{"compound": "C9H3BCl4F2N2", "space_group": "#2", "method": "HISS", "calculated band gap [eV]": 2.20}
{"compound": "Sr4CaCd", "space_group": "#123", "method": "HSEsol", "density of states within about 0.2 eV of the Fermi level [states/eV per atom]": 0.945, "shear modulus (Hill average) [GPa]": 8.02, "Young's modulus (Hill average) [GPa]": 20.56, "elastic constant C11 [GPa]": 27.75, "elastic constant C12 [GPa]": 8.16, "elastic constant C13 [GPa]": 13.24}
{"compound": "SrCd2N2", "space_group": "#164", "method": "PET-MAD-S 1.6 (machine-learned potential)", "volume [Å³ per atom]": 16.6}
{"compound": "Cr2PdTe6", "space_group": "P-31m", "system": "at 8 GPa", "method": "OFR2", "net magnetic moment [μB per atom]": 0.55}
{"compound": "ordered Ba0.5Sr0.25Ca0.25Se0.75S0.25", "space_group": "#12", "system": "C2/m configuration, 42% heteroatomic pairs", "method": "TPSSh", "remark": "doubtful: it includes the strain energy of another functional's geometry", "energy relative to the Pm order [meV/atom]": -0.045}
{"compound": "V4Fe2NiPtSn4", "space_group": "#82", "system": "with the lattice vectors of Nb4Fe2NiPtSn4", "method": "TASK", "calculated band gap [eV]": 0.60}
{"compound": "HfSnW2O10", "space_group": "#8", "method": "r2SCAN", "formation energy [eV per atom]": -2.43}
{"compound": "HgB2GeO6", "space_group": "#148", "method": "rSCAN", "mean electron effective mass [electron masses]": 0.48}
{"compound": "Rh5Ni", "space_group": "#123", "method": "r2SCAN", "density of states within about 0.2 eV of the Fermi level [states/eV per atom]": 1.392}
{"compound": "NaHSe", "space_group": "#11", "system": "+0.75% shear, axes [001] and [010]", "method": "HISS", "mean electron effective mass [electron masses]": 0.29}
{"compound": "NbS", "space_group": "I41md", "measured": "NbS (P-6m2): volume = 15.55 Å³/atom (diffraction)", "method": "r2SCAN", "volume [Å³ per atom]": 15.6}
{"compound": "CoPdAu2In", "space_group": "P3m1", "system": "+2% uniaxial strain along [0001]", "method": "HSE06", "density of states within about 0.4 eV of the Fermi level [states/eV per atom]": 0.370, "largest spin moment on one atom [μB]": 2.144, "energy relative to the unstrained cell [meV/atom]": 2.823, "uniaxial stress, positive in tension [GPa]": 1.734}